Computed values

[DFT-LDA] Ru2GeAl [P4/mmm]: mean atomic volume = 13.1 A^3/atom
[HSE] Hf3Zr3C [P1]: mean atomic volume = 20.8 A^3/atom
[r²SCAN+rVV10] NiSe2 [P-3m1], -1.2% biaxial strain in the (0001) plane: mean atomic volume = 17.9 A^3/atom; vs observed: unstrained NiSe2 (Pa-3): volume = 17.65 Å³/atom (diffraction)
[MACE-MPA-0 (machine-learned potential)] RbGaH4 [F-43m]: mean atomic volume = 18.5 A^3/atom
[PET-OMAD-S (machine-learned potential)] tungsten digermanide [I4/mmm], -0.75% [100] uniaxial strain: mean atomic volume = 14.9 A^3/atom
[r²SCAN+D4] Cs2Au2Zn2TeSe3 [Cm]: mean atomic volume = 30.1 A^3/atom
[PET-OMat-S (machine-learned potential)] Ti5Al [Cmmm]: mean atomic volume = 17.0 A^3/atom
[GGA-PBEsol] Cd2Mg2S3Se [Pmm2], at p = 3 GPa: mean atomic volume = 23.3 A^3/atom
[r²SCAN] CaPr2S3 [P-3m1]: mean atomic volume = 24.4 A^3/atom
[SCAN] inverse Heusler Mn2RuSn: mean atomic volume = 15.5 A^3/atom
[PBE0] pyrite-type silicon dioxide, at p = 3 GPa: mean atomic volume = 7.2 A^3/atom; vs observed: SiO2 (P3221) at ambient pressure: volume = 12.54 Å³/atom (diffraction)
[GGA-PBEsol] SrB2C2 [I4/mcm]: mean atomic volume = 11.7 A^3/atom
[r²SCAN] hexagonal InFeO3 [P63/mmc], at 12 GPa (remark: not the ground state): mean atomic volume = 11.2 A^3/atom; vs observed: InFeO3 (P63/mmc) at ambient pressure: volume = 11.67 Å³/atom (296 K, diffraction)
[HSE12] cubic calcium ferrate(IV): mean atomic volume = 10.7 A^3/atom
[r²SCAN] MnCo2AuN [P4/mmm]: mean atomic volume = 11.7 A^3/atom
[LAK] Mn2FeNi [Pmm2], at p = 2 GPa: mean atomic volume = 10.6 A^3/atom
[PET-OMat-S (machine-learned potential)] In2B2N2SbAs [Cm]: mean atomic volume = 16.5 A^3/atom
[HSE] BaCaGa [P-1]: mean atomic volume = 36.6 A^3/atom
[r²SCAN] ordered Sn0.25Si0.75 [Pmm2]: mean atomic volume = 23.4 A^3/atom
[GGA-PBEsol] FrInS2 [C2/c]: mean atomic volume = 34.8 A^3/atom
[MACE-MPA-0 (machine-learned potential)] Fe3Zn [P-6m2]: mean atomic volume = 12.1 A^3/atom
[GGA-PBEsol] Ni2Fe3 [Immm]: mean atomic volume = 10.9 A^3/atom
[DFT-LDA] AgHg2GaTe4 [I-42m]: mean atomic volume = 30.7 A^3/atom
[PET-OMAD-S+D3(BJ) (machine-learned potential)] Ba3Mg2As4 [C2/m]: mean atomic volume = 27.4 A^3/atom
[MS1] LaW2SiGeC [P4mm]: mean atomic volume = 16.5 A^3/atom
[HSE] Ge5SnS4Se2 [P-3m1]: mean atomic volume = 21.1 A^3/atom
[PET-OMat-S (machine-learned potential)] bismuth oxyselenide [I4/mmm], -0.5% [100] uniaxial strain: mean atomic volume = 19.0 A^3/atom; vs observed: unstrained Bi2O2Se (I4/mmm): volume = 18.49 Å³/atom (diffraction)
[TM] HfAsN [P4/nmm]: mean atomic volume = 16.0 A^3/atom
[PET-OMAD-S (machine-learned potential)] SrCa2Au3 [P4/mmm]: mean atomic volume = 24.0 A^3/atom
[DFT-LDA] Ga2BiSbS4 [P2]: mean atomic volume = 21.4 A^3/atom
[HSE] Cd3HgSe2STe [Cm]: mean atomic volume = 29.7 A^3/atom
[MACE-MPA-0+D3(BJ) (machine-learned potential)] BiSbOS2 [P4/nmm]: mean atomic volume = 20.8 A^3/atom